Computed values

C₃₄H₄₂N₆NiS₄ (P-1, no. 2), pressurized to 1 GPa by r2SCANh => theoretical band gap E_g 1.14 eV
ZnSe (P63/mmc) by TASK => theoretical band gap E_g 0.64 eV; vs expt.: ZnSe (F-43m): band gap 2.7 eV (p-type)
Ti₂TaMoGeSi (Pm, no. 6), shear strain of +3.6% between the [001] and [010] directions by r2SCAN meta-GGA => theoretical band gap E_g 0.00 eV
Pb₃HgTe₄ (P-43m, no. 215) by LAK => theoretical band gap E_g 0.00 eV
KTlO (C2/m, no. 12), [010] axis strained by -3.6%, remaining dimensions unchanged by evGW@r2SCAN => theoretical band gap E_g 2.40 eV
PbZrO3 (Amm2) by EV93 => theoretical band gap E_g 3.13 eV
KAgC₂N₂ (R-3m, no. 166), [1-100] axis strained by -3%, remaining dimensions unchanged by HSE06 hybrid DFT => theoretical band gap E_g 4.54 eV
C18H10Cl2N2O4 (P21/c), at 3 GPa by r2SCAN+rVV10 => theoretical band gap E_g 0.00 eV
C₆N₁₂O₁₆ (P2₁/c, no. 14), pressurized to 1 GPa by rVV10 => theoretical band gap E_g 2.49 eV
FeTaNbO₆ (Cm, no. 8), up-up-down spin configuration by HSE06 hybrid DFT => theoretical band gap E_g 2.88 eV
Ca2HgO3 (Immm) by M08-SO => theoretical band gap E_g 4.04 eV
Pb₅STe₄ (Imm2, no. 44) by HSE06 hybrid DFT => theoretical band gap E_g 1.10 eV
C₈H₁₀N₂ (P2₁/c, no. 14) by vdW-DF-cx => theoretical band gap E_g 6.09 eV
MgGaSiN₃ (Cc, no. 9), under biaxial strain of +1% in the (001) plane by PBE0 => theoretical band gap E_g 5.54 eV
ScSiSe₃ (R-3, no. 148), under biaxial strain of +3% in the (0001) plane by HSE06+D3 => theoretical band gap E_g 2.14 eV
Ag₂GeS₃ (Cmc2₁, no. 36) by HSE06 hybrid DFT => theoretical band gap E_g 1.78 eV; vs expt.: band gap 2.04 eV (powder, UV-vis diffuse reflectance)
germanium disulfide (GeS₂) (P4₁2₁2, no. 92) by PBEsol0 => theoretical band gap E_g 3.62 eV; vs expt.: GeS2 (phase not stated): band gap 3.4 eV
BaNaBiS₃ (P2₁/m, no. 11), using the BaAgBiS₃ cell parameters by r2SCAN0 => theoretical band gap E_g 3.07 eV
HoFe₃Cu₂ (P6/mmm, no. 191) by HSE06 hybrid DFT => theoretical band gap E_g 0.00 eV
Mg₂AuInS₄ (I-42m, no. 121), +3% equibiaxial strain in (001), other strain components zero by HSE06 hybrid DFT => theoretical band gap E_g 2.06 eV
HfSTe (P2₁/m, no. 11) by HSE06 hybrid DFT => theoretical band gap E_g 0.29 eV
Hg₂Sn₂S₃Te (Cm, no. 8) by r2SCAN0 => theoretical band gap E_g 0.33 eV
C₂₈H₁₈P₆ (P-1, no. 2) by HSE06+D3 => theoretical band gap E_g 1.89 eV
Y₄PtGa₃ (Imm2, no. 44), pressurized to 1.5 GPa by HSE06 hybrid DFT => theoretical band gap E_g 0.00 eV